Calculated properties

1. magnesium tin nitride MgSnN2 [Cm]: r²SCAN (remark: doubtful) directional harmonic mean hole mass ⟨1/mh*⟩⁻¹ 1.463 m_e
2. Al2Ga4N3AsP2 [R3], (0001) plane strained biaxially by +1.6%: BLYP density of states N(E) averaged over approximately EF ± 0.4 eV 0.077 states/eV per atom
3. fcc Fe, -0.5% uniaxial strain parallel to [110]: r²SCAN magnetic moment 2.79 μB/atom; vs lab value: Fe (fcc, Fm-3m): saturation moment per atom = 2.5 μB (film, metastable fcc, epitaxial, high-spin, lattice constant 3.65 A)
4. manganese ruthenium germanide Mn4RuGe [Cmmm]: GGA-PBEsol (remark: doubtful) density ρ 9.131 g/cc, average distance from each atom to its closest neighbor 2.481 Å, length of lattice vector a 3.597 Å, lattice constant b 11.21 Å, c 3.549 Å, ⟨d⟩ from the Ru site to its 12 NNs 2.605 Å
5. Cd3HgSe2Te2 [P3m1]: r²SCAN+D3(BJ) (remark: doubtful: it includes the strain energy of another functional's geometry) formation energy per atom -0.52 eV per atom
6. C20H10N2 [P-1]: r²SCAN+D3(BJ) lattice constant b 12.67 Å, c 13.40 Å, density ρ 1.454 g/cc, average distance from each atom to its closest neighbor 1.171 Å, shortest H nearest-neighbour distance 1.081 Å, longest H–X distance (X = first-shell neighbor) 1.084 Å; vs lab value: a = 3.79, b = 12.861, c = 13.503 Å (100 K, X-ray diffraction, on the paper's own axes)
7. intermetallic HfCrRuAl [F-43m], parallel spin configuration: WC magnetic moment 0.74 μB/atom
8. MnCo3Pd2Ni2 [P-4m2]: PET-OMat-S (machine-learned potential) shear modulus (VRH average) 69.20 GPa, Young's modulus (Voigt–Reuss–Hill average) 181.2 GPa, C11 208.4 GPa, C12 137.4 GPa, C13 131.4 GPa, C33 208.1 GPa
9. Zn4CdS2Se3 [Imm2]: HSE formation energy per atom -0.87 eV per atom
10. GaNb2C MAX phase, +2.4% [11-20] uniaxial strain, lateral dimensions fixed: MGGAC calculated VBM–CBM gap 0.00 eV
11. rubidium silver iodide Rb4AgI5 [Immm]: r²SCAN formation energy per atom -1.50 eV per atom
12. strontium niobium titanium oxide Sr3Nb2TiO9 [P-3m1]: r²SCAN formation energy per atom -3.23 eV per atom
13. barium iron oxide BaFe4O7 [P63/m], +1.5% uniaxial strain parallel to [1-100]: HSE (remark: not the ground state) cell volume per atom 13.5 Å³ per atom; vs lab value: unstrained BaFe4O7 (P63/m): volume = 13.27 Å³/atom (diffraction)
14. C4H20Cl6Ir2O6 [P-1], at 4 GPa: r²SCAN+D3(BJ) calculated VBM–CBM gap 2.47 eV
15. intermetallic KIn6 [Pm-3m]: PET-OMAD-S (machine-learned potential) formation energy per atom 0.23 eV per atom
16. HfPdAgAl [P-42m]: r²SCAN formation energy per atom -0.47 eV per atom